Simulation summary

At the DFT-r2SCAN level, cubic LuIr₂ (No. 227) shows a volume of 17.3 Å3/atom. In the lab, LuIr2 (Fd-3m) shows a volume of 17.30 Å³/atom (diffraction). According to DFT-r2SCAN, Ba2NpNbO6 (C2/m) has a volume of 15.7 Å3/atom.